DFT results

Compound & Symmetry & Case & experimental value & Functional & Remark & Result \\
\hline
α-MgH2 & P42/mnm & - & volume = 10.27 Å³/atom (diffraction) & DFT (PBEsol) & - & volume per atom 10.0 Å^3/atom \\
Mg1 Ni1 & Pm$\bar{3}$m & (1 1 0) face, 10.6 Å slab & - & SevenNet-l3i5 (machine-learned potential) & - & E$_{surf}$ 1.04 J m⁻² \\
SnSiC2 & P3m1 & neutral Sn vacancy (site 1 of 3), 36-atom cell & - & DFT (PBEsol) & - & average outward breathing displacement of the defect's nearest neighbours -0.004 Å; maximum host-atom displacement 0.142 Å \\
Ga2 In1 O6 Sc1 & P$\bar{3}$m1 & Al$_\text{Ga}$, 1 out of 6 & - & DFT (PBEsol) & - & a 3.300 Å; length of lattice vector c 11.85 Å; average distance from the impurity site to the 5 nearest atoms 1.868 Å; relative change in mean atomic volume -0.978 % \\
Ge1 Nb1 Si3 W3 & Pmm2 & - & - & DFT (PBEsol) & - & volume per atom 15.0 Å^3/atom \\
Cl2 Li5 N1 & R$\bar{3}$m & (11$\bar{2}$0) face, 7.2 Å slab & - & r2SCAN meta-GGA & - & ionization potential 3.57 eV \\
Ag2 Al1 Ga1 Te4 & I$\bar{4}$ & - & - & DFT (PBE) & - & volume per atom 31.5 Å^3/atom \\
Ga1 In5 P6 & P31m & - & - & GLLB-SC & - & calculated direct band gap 1.370 eV \\
Cd1 Te1 & - & (1 1 0) face, 9.2 Å slab & Cd1 Te1 (cubic, F-43m): electron affinity = 4.4 eV & HSE06@PBE & - & conduction band minimum below the vacuum level 3.50 eV \\
Se2 Te2 Ti5 & C2/m & - & - & DFT (PBEsol) & - & lowest q = 0 optical phonon frequency ν$_{opt}$ (minus sign if imaginary) 94.93 cm-1 \\
As & Cmce & V$_\text{As}^{0}$, 24-atom simulation cell, with respect to the elemental phases & - & DFT-LDA & doubtful: it includes the strain energy of another functional's geometry & ΔE$_{f}$ 1.63 eV \\
Ag2O & P42/nnm & Pt substituting for Ag, under -0.8% of biaxial strain in the (001) plane, 1 in 16 & - & mBJ & - & maximum site-projected spin moment 0.510 μ_B \\
MnP-type PdGe & Pnma & (0 1 0) face, 7.2 Å slab & - & DFT (PBE) & - & calculated band-gap energy 0.00 eV \\
S4 Se2 Sn3 & C2/m & ultrathin sheet, 1-layer-thick film & - & rVV10 & doubtful: it includes the strain energy of another functional's geometry & ΔE$_{f}$ -0.33 eV per atom \\
Ge2 Pd6 Si1 & P$\bar{6}$2m & (10$\bar{1}$0) face, 17.4 Å slab & - & MACE-MPA-0 (machine-learned potential) & - & E$_{surf}$ 1.23 J m⁻² \\
In4AlPAs4 & Cm & neutral Al interstitial, 30-atom cell, from the pure elements & - & DFT (PBE) & doubtful & ΔE$_{f}$ 2.44 eV \\
Al & - & (11$\bar{2}$0)-oriented film, thickness ~10 Å, W replacing the outermost Al atoms & - & DFT (PBE) & - & average nearest-neighbour interatomic distance 2.613 Å; thickness t measured between outermost atomic centres 7.936 Å; separation between a replacement atom and the closest atom in the rest of the thin film 2.571 Å \\
K1 Na5 Sb2 & P3m1 & - & - & DFT (PBEsol) & - & ΔE$_{f}$ -0.42 eV per atom \\
SiO2 & I-4 & (110) surface, 12.5 Å film & SiO2 (amorphous): mean surface energy = 0.259 J/m² (296 K, surface in air, HF solution calorimetry) & DFT (PBE) & - & E$_{surf}$ 1.57 J m⁻² \\
cubic perovskite SrSnO$_{3}$ & - & - & - & PBE+D3 & - & highest Γ-point phonon frequency of the simulation cell 814.8 cm-1 \\
Hf2 S1 & P6$_{3}$/mmc & V$_\text{S}^{0}$, 24-atom simulation cell, Hf-rich chemical potentials & - & PET-OMAD-S (machine-learned potential) & - & ΔE$_{f}$ 0.96 eV \\
Co1 Ni2 Si6 & Immm & (1 0 0) face, 5.7 Å slab & - & PET-OMat-S (machine-learned potential) & - & E$_{surf}$ 1.45 J m⁻² \\
O1 Zn1 & Imm2 & O$_\text{i}^{0}$, (110) biaxial strain ε = -4.5%, 32-atom cell, O-rich limit & - & DFT (PBEsol) & - & ΔE$_{f}$ 2.14 eV \\
θ-CuGa$_{2}$ & P4/mmm & Cu$_\text{Ga}^{0}$, 24-atom simulation cell & - & r2SCAN meta-GGA & - & average DOS within approximately ±0.4 eV of the Fermi level 0.269 states/eV per atom \\
Al3 As1 P2 & P3m1 & - & - & DFT (PBE) & doubtful: it includes the strain energy of another functional's geometry & ΔE$_{f}$ -0.57 eV per atom \\
MoNiSi & F-43m & (110) surface, 4.0 Å film & - & DFT (PBE) & - & average nearest-neighbour interatomic distance 2.353 Å; z$_{max}$ − z$_{min}$ of the slab's atomic positions 2.157 Å; shortest interatomic contact 2.327 Å \\
Co2 Ge1 Pt1 Si2 Ti3 & Amm2 & - & - & PET-OMat-S (machine-learned potential) & - & G$_{H}$ 82.15 GPa; VRH Young's modulus 212.5 GPa; highest Γ-point phonon frequency of the simulation cell 409.0 cm-1; alloy formation enthalpy from the P31m parent compounds Ti$_{3}$Co$_{3}$GeSi$_{2}$ and Ti$_{3}$Pt$_{3}$GeSi$_{2}$ -10.60 meV/atom; Voigt-Reuss-Hill Poisson ratio ν$_{VRH}$ 0.294; polycrystalline longitudinal elastic wave velocity v$_{l}$ 6.029 km/s \\
AuBe & P213 & - & volume = 12.71 Å³/atom (diffraction) & PET-MAD-S 1.6 (machine-learned potential) & - & volume per atom 13.0 Å^3/atom \\
O4 Se1 Te1 Y4 & Cmmm & - & - & DFT (PBE) & doubtful: it includes the strain energy of another functional's geometry & alloy formation enthalpy from the I4/mmm parent compounds Y$_{2}$O$_{2}$Te and Y$_{2}$O$_{2}$Se 5.661 meV/atom \\
Cl2 Nb1 S2 & C2/m & ultrathin sheet, 2 ML & - & rev-vdW-DF2 & - & conduction band minimum below the vacuum level 4.29 eV \\
CdSnF6 & R-3 & neutral Cd-on-Sn antisite, under +1.2% of biaxial strain in the (0001) plane, 32-atom cell & - & DFT (PBEsol) & doubtful & M$_{tot}$ per cell 2 μ_B \\
H2 Mn1 O2 & - & V$_\text{Mn}^{0}$ in a sheet, 35-atom simulation cell & - & HSE06 hybrid DFT & not the ground state & calculated largest gap near E$_{F}$ 2.156 eV; calculated energy gap between occupied and unoccupied states 2.156 eV; M$_{tot}$ per cell 28 μ_B; maximum site-projected spin moment 4.596 μ_B \\